PBEsol gives CdZn2Se2Te (space group Cmc21) an average volume per atom of 25.9 Å³/atom.
r²SCAN predicts that NaInH4 (space group Cmcm) has an average volume per atom of 14.9 Å³/atom.
TM predicts that Pt4Sb (space group I4/m) has an average volume per atom of 16.1 Å³/atom.
PET-OMat-S+D3(BJ) (machine-learned potential) predicts that 1T-platinum(IV) sulfide (at 1.5 gigapascals) has an average volume per atom of 16.8 Å³/atom. Measurements on PtS2 (P-3m1) at ambient pressure find a volume of 18.26 Å³/atom (diffraction).
SevenNet-l3i5 (machine-learned potential) predicts that KTlO2 (space group R-3m) has an average volume per atom of 16.5 Å³/atom.
r²SCAN predicts that ordered InSb0.25As0.75 (space group Pm-3m) has an average volume per atom of 24.3 Å³/atom.
OFR2 gives Pt2B (space group P63/mmc) (+1.5% biaxial strain in the (0001) plane) an average volume per atom of 12.9 Å³/atom.
r²SCAN predicts that Ba6InGaO10 (space group I-42m) has an average volume per atom of 17.7 Å³/atom.
r²SCAN gives RbKAuAs (space group Amm2) an average volume per atom of 31.3 Å³/atom.
vdW-DF2 predicts that C54 TiGe2 (space group Fddd) has an average volume per atom of 18.0 Å³/atom. As measured, it has a volume of 15.97 Å³/atom (diffraction).
r²SCAN predicts that RuPdP (space group P4/nmm) has an average volume per atom of 14.8 Å³/atom.
HISS predicts that In2Ge2Ga2TeSe5 (space group Amm2) has an average volume per atom of 23.7 Å³/atom.
r2SCAN+SOC predicts that Ba3As2P4N8O6 (space group P-1) (uniaxial [001] strain of -1.2%) has an average volume per atom of 13.6 Å³/atom.
PBEsol gives Ti3TaIn2 (space group P4/mmm) (at 7.5 gigapascals) an average volume per atom of 17.1 Å³/atom.
HSE06 predicts that chalcopyrite copper gallium selenide (uniaxial [100] strain of +1.6%) has an average volume per atom of 22.3 Å³/atom. When unstrained CuGaSe2 (I-42d) is measured, the volume is 21.76 Å³/atom (293 K, diffraction).
PBEsol gives In2Al3Sb4As (space group R3m) an average volume per atom of 30.0 Å³/atom.
PET-MAD-S 1.6 (machine-learned potential) predicts that ZrTiMo2Si2 (space group P4mm) has an average volume per atom of 16.3 Å³/atom.
r2SCAN+rVV10 predicts that Pd2Si3 (space group P63/mmc) (+2.4% uniaxial strain along [0001]) has an average volume per atom of 15.8 Å³/atom.
HSE06 gives CaYLiS3 (space group C2/m) an average volume per atom of 21.1 Å³/atom.
HSE06 gives A-type gadolinium(III) oxide ((10-10) in-plane biaxial strain of -3.6%) an average volume per atom of 13.9 Å³/atom. As measured, unstrained Gd2O3 (Ia-3) has a volume of 15.70 Å³/atom (diffraction).
r²SCAN predicts that K2Ca2PAs (space group P4mm) has an average volume per atom of 32.4 Å³/atom.
HSE06 predicts that HfZrMoCu (space group P4mm) has an average volume per atom of 18.0 Å³/atom.
PBEsol predicts that K2LaAgI6 (space group P-3m1) has an average volume per atom of 42.3 Å³/atom.
CHGNet 0.3.0 (machine-learned potential) gives SnSi3Ge4 (space group P3m1) an average volume per atom of 23.8 Å³/atom.
EAM (force field) gives Ag4Al (space group Immm) (at 10 GPa) an average volume per atom of 15.6 Å³/atom.
r²SCAN predicts that ordered YGa0.5Al0.5 (space group P4/mmm) has an average volume per atom of 23.0 Å³/atom.
HSE06 gives Y2Zn2Te (space group P-6m2) an average volume per atom of 24.6 Å³/atom.
r²SCAN predicts that Au5GaSb (space group P4/mmm) has an average volume per atom of 19.2 Å³/atom.
MS-B86bl gives CsLiMnTe2 (space group I-4m2) (remark: not the ground state) an average volume per atom of 34.8 Å³/atom.
rigid-ion Morse (force field) predicts that CaIrO3-type magnesium metasilicate (uniaxial [010] strain of -2%) has an average volume per atom of 8.6 Å³/atom. Experiment gives unstrained MgSiO3 (Pbca) a volume of 10.41 Å³/atom (diffraction).
PBEsol predicts that B5N4P (space group I-4) has an average volume per atom of 6.9 Å³/atom.
PBEsol gives BaZrN2 (space group P4/nmm) an average volume per atom of 17.8 Å³/atom.